Simulation summary

Hf8Ni4As3P (Cm), +0.75% biaxial strain in the (001) plane by DFT (PBEsol) => volume 17 Å^3/atom
Cd2ZnSe3 (P3m1) by MACE-MPA-0 (machine-learned potential) => volume 28 Å^3/atom
SrAg2SnS4 (I222), -1.6% uniaxial strain along [010] by PET-OMAD-S+D3(BJ) (machine-learned potential) => volume 22 Å^3/atom
TaV7 (I4/mmm), at 8 GPa by PET-MAD-S 1.6 (machine-learned potential) => volume 13 Å^3/atom
TiNb2WCo2 (I4mm) by DFT (PBEsol) => volume 14 Å^3/atom
Fe7Ni (Pmmm), -2% biaxial strain in the (100) plane by DFT (PBEsol) => volume 11 Å^3/atom
Ag2InSbSe4 (C2) by r2SCAN meta-GGA => volume 30 Å^3/atom
CaPdO3 (P63/mmc) by r2SCAN meta-GGA => volume 13 Å^3/atom
W6Ni7 (R-3m), +1% biaxial strain in the (0001) plane by PET-OMat-S (machine-learned potential) => volume 13 Å^3/atom
PtPd3Ge2 (P-6m2) by N12 => volume 15 Å^3/atom
Ti2MnIn (P4/mmm), at 4 GPa by MS-B86bl => volume 16 Å^3/atom
BaPbI (R-3m) by HSE06+D3(BJ) => volume 41 Å^3/atom
SrCu2GeSe4 (P3221) by MACE-MPA-0+D3(BJ) (machine-learned potential) => volume 23 Å^3/atom
Nb2VPt (P42/mmc), spins ferromagnetic by HSEsol (remark: doubtful) => volume 16 Å^3/atom
B19 TiPt, +1% biaxial strain in the (100) plane by r2SCAN meta-GGA => volume 16 Å^3/atom [experiment: unstrained TiPt (Pm-3m): volume = 16.26 Å³/atom (diffraction)]
In7Te (Fm-3m), -0.8% uniaxial strain along [111] by HSE06 hybrid DFT => volume 28 Å^3/atom
C30H36Br2N2O4 (P-1) by DFT-LDA => volume 8 Å^3/atom [experiment: volume = 9.52 Å³/atom (153 K, diffraction)]
LaTlInYSe4 (P2/m) by PET-MAD-S 1.6 (machine-learned potential) => volume 30 Å^3/atom
O (R-3m), at 1.5 GPa by SCAN+rVV10 => volume 14 Å^3/atom
Mn8O (Fm-3m) by r2SCAN meta-GGA (remark: doubtful: the cell isn't fully relaxed) => volume 14 Å^3/atom
stannite Ag2ZnSiSe4, -1% biaxial strain in the (001) plane by HSE06 hybrid DFT => volume 24 Å^3/atom
W5CoRu5Pt (Imm2) by r2SCAN+rVV10 => volume 14 Å^3/atom
η-TiNi3 (P63/mmc) by PET-OMat-S (machine-learned potential) => volume 12 Å^3/atom [experiment: volume = 11.67 Å³/atom (diffraction)]
TiPtNiCd (I-4m2) by r2SCAN meta-GGA => volume 15 Å^3/atom